First-principles data

At the DFT (r2SCAN) level, LiIn₂AsSe₂ (I4̄m2, no. 119) shows an energy of formation of -0.82 eV/atom.
At the r2SCAN+rVV10 level, MgIn₂S₄ (R3̄m, no. 166) shows an energy of formation of -1.00 eV/atom.
At the DFT (r2SCAN) level, YB6 (Pm-3m) shows an energy of formation of -0.46 eV/atom.
According to r2SCAN+rVV10, Cu₂Bi₄Te (C2/m, no. 12) has an energy of formation of 0.01 eV/atom.
At the hybrid DFT (HSE06) level, LiRuAlH₆ (R3, no. 146) shows an energy of formation of -0.31 eV/atom.
At the DFT (r2SCAN) level, Cs₄KSiBiAs₂ (P2₁/m, no. 11) shows an energy of formation of -0.54 eV/atom.
According to r2SCAN+rVV10, SrCN₂ (Pnnm, no. 58) has an energy of formation of -1.01 eV/atom. In the lab, SrCN2 (phase not stated) shows a formation enthalpy of -72.5 kcal/mol (298 K).
At the DFT (r2SCAN) level, Fe₄N (I4/mmm, no. 139) shows an energy of formation of -0.06 eV/atom. Measurements on Fe4N (Pm-3m) find a formation enthalpy of -10.89 kJ/mol (powder, 298 K, literature value from thermochemical tables).
At the hybrid DFT (HSE06) level, Cr(SO4)F (C2/c) shows an energy of formation of -1.95 eV/atom.
According to DFT (r2SCAN), Li2Mg2SiTe (R-3m) has an energy of formation of -0.64 eV/atom.
According to HSE06+D3, NiPS (Pbcn, no. 60) has an energy of formation of -0.60 eV/atom.
According to DFT (r2SCAN), Zr₃Nb₅Cu₄ (P4/mmm, no. 123) has an energy of formation of -0.06 eV/atom.
At the DFT (r2SCAN) level, Rb₃K₃BaHfNb₆O₂₁ (P1, no. 1) shows an energy of formation of -2.87 eV/atom.
At the PBE0 level, ordered Hf₀.₅Ti₀.₅O₂ (I4₁md, no. 109) shows an energy of formation of -3.38 eV/atom. Experiment gives HfTiO4 (orthorhombic alpha-PbO2 type, disordered, Pbcn) a formation enthalpy of -2034 kJ/mol (powder, 298 K, oxide-melt solution calorimetry with tabulated oxide enthalpies).
According to r2SCAN+rVV10, BiV₃O₉ (C2/m, no. 12) has an energy of formation of -2.32 eV/atom.
According to hybrid DFT (HSE06), Al2Ge3O9 (C2/c) has an energy of formation of -2.17 eV/atom.